{"formula": "IrTaTe4 (iridium tantalum telluride)", "sg": "#11", "xc": "r2SCAN+rVV10", "calculated density [g/cm3]": 8.99, "energy relative to the most stable decomposition products [meV per atom]": 11, "cohesive energy (E_coh) [eV/atom]": 4.73, "N(EF) [per eV per atom]": 0.16}
{"formula": "GePoO4", "sg": "#88", "xc": "r2SCAN", "high-frequency dielectric constant ε∞": 5.62, "wavenumber of the softest optical phonon [1/cm]": 86, "frequency of the highest optical mode at the Γ point (LO–TO splitting included) [1/cm]": 788}
{"formula": "Hf-Ta compound HfTa8", "sg": "#139", "xc": "r2SCAN", "calculated density [g/cm3]": 16.22, "cohesive energy (E_coh) [eV/atom]": 7.74, "N(EF) [per eV per atom]": 1.40}
{"formula": "BaSn2Te2S", "sg": "Imm2", "xc": "r2SCAN", "average volume per atom [Å³/atom]": 33.2}
{"formula": "Sc-Mg-Cd-Zn compound Sc2Mg2Cd3Zn", "sg": "#115", "xc": "r2SCAN", "magnetic moment per atom [Bohr magnetons per atom]": 0.00}
{"formula": "Ag2Cd", "sg": "Cmcm", "xc": "r2SCAN", "formation energy per atom [eV/atom]": -0.06}
{"formula": "double perovskite Ba2ScNbO6", "sg": "#225", "xc": "HSE06+D3", "formation energy per atom [eV/atom]": -3.36}
{"formula": "BeWN2 (beryllium tungsten nitride)", "sg": "#186", "case": "temperature: 300", "xc": "r2SCAN", "average LTC at room temperature excluding isotope scattering, from r2SCAN Boltzmann transport calculations [W/m-K]": 44.54, "proportion of heat-carrying phonon scattering due to four-phonon interactions in an r2SCAN BTE calculation at room temperature [%]": 3, "MFP below which phonons contribute 50% of κ_lat at room temperature (r²SCAN, BTE) [nm]": 80.9}
{"formula": "β-NiZn", "sg": "#221", "xc": "r2SCAN", "⟨σ_abs⟩/V over the 700–1350 nm band for a small sphere in H₂O [μm² per μm³]": 6.0, "⟨σ_abs⟩/V over the 400–700 nm band for a small sphere in H₂O [μm² per μm³]": 28.3}
{"formula": "SbBr3", "sg": "Pnma", "observed": "volume = 34.31 Å³/atom (diffraction)", "xc": "r2SCAN+rVV10", "average volume per atom [Å³/atom]": 33.2}
{"formula": "SbTeI", "sg": "#62", "xc": "r2SCAN+rVV10", "frequency of the softest optical mode at the Brillouin-zone center [1/cm]": 21, "frequency of the highest optical mode at the Γ point (LO–TO splitting included) [1/cm]": 177, "mean polar phonon frequency [1/cm]": 49}
{"formula": "La2PtO2 (lanthanum platinum oxide)", "sg": "#139", "xc": "HSE06", "formation energy per atom [eV/atom]": -2.65}
{"formula": "K3TlPb4O6 (potassium thallium lead oxide)", "sg": "#146", "xc": "r2SCAN", "calculated density [g/cm3]": 6.75, "energy relative to the most stable decomposition products [meV per atom]": 24, "cohesive energy (E_coh) [eV/atom]": 3.64}
{"formula": "CdZnGe2O6", "sg": "#146", "xc": "r2SCAN", "formation energy per atom [eV/atom]": -1.68}
{"formula": "LaScN2 (lanthanum scandium nitride)", "sg": "#166", "xc": "r2SCAN", "calculated minimum direct energy gap [eV]": 0.62}
{"formula": "RbAgTe (rubidium silver telluride)", "sg": "#194", "xc": "r2SCAN+rVV10", "largest principal effective mass of holes [mₑ]": 3.74, "VB1–VB2 splitting at the VBM [eV]": 0.00, "minimum energy separation to the next conduction band for states near the CBM [eV]": 0.50, "minimum VB1–VB2 splitting over states near the VBM [eV]": 0.00}
{"formula": "RbNaP3", "sg": "Fmmm", "xc": "r2SCAN", "formation energy per atom [eV/atom]": -0.48}
{"formula": "Sr-Pt-In compound SrPtIn", "sg": "#62", "xc": "r2SCAN", "magnetic moment per atom [Bohr magnetons per atom]": 0.00}
{"formula": "Ca-Cu-Ga compound CaCuGa3", "sg": "#107", "xc": "r2SCAN, for the best-conducting or the mean polarisation", "remark": "above a zero of ε1 at 1.58 eV that is too damped to count", "energy of the lowest-lying plasmon mode for the most conducting or the mean polarization [eV]": 13.33}
{"formula": "Rb2NbO3F", "sg": "Cm", "xc": "PBEsol", "calculated density [g/cm3]": 4.79}
{"formula": "CsGaO2 (cesium gallium oxide)", "sg": "#122", "xc": "HSE06", "calculated minimum direct energy gap [eV]": 5.05}
{"formula": "RbFeCoH6 (rubidium iron cobalt hydride)", "sg": "#156", "xc": "HSE06", "calculated E_gap [eV]": 2.98}
{"formula": "InTeI", "sg": "#14", "observed": "density = 5.07 g/cm³ (monoclinic, experimental density, not X-ray)", "xc": "optB86b-vdW", "calculated density [g/cm3]": 5.29, "energy relative to the most stable decomposition products [meV per atom]": -25}
{"formula": "Li2ZnBr4 (lithium zinc bromide)", "sg": "#31", "case": "wavelength: 1550", "xc": "crystal optics for second-harmonic generation (r2SCAN+rVV10's bands, shifted to HSE06's gap)", "walk-off angle along the optimal phase-matching direction at 1550 nm [degrees]": 0.2, "birefringence at 1550 nm": 0.014, "min. phase-matched λ2ω [nm]": 732}